DFT results

According to rVV10, Ta2CdCl6 in C2/m, No. 12 (on the lattice of V2CdCl6) (remark: without LO-TO splitting) has a maximum zone-center phonon frequency (no LO-TO splitting) of 303 cm⁻¹.

At the DFT (PBEsol) level, BP in P42/mnm (remark: without LO-TO splitting) shows a maximum zone-center phonon frequency (no LO-TO splitting) of 859 cm⁻¹. Experimentally, BP (zinc blende, F-43m) has a highest zone-centre phonon of 794 cm⁻¹ (300 K, Raman scattering).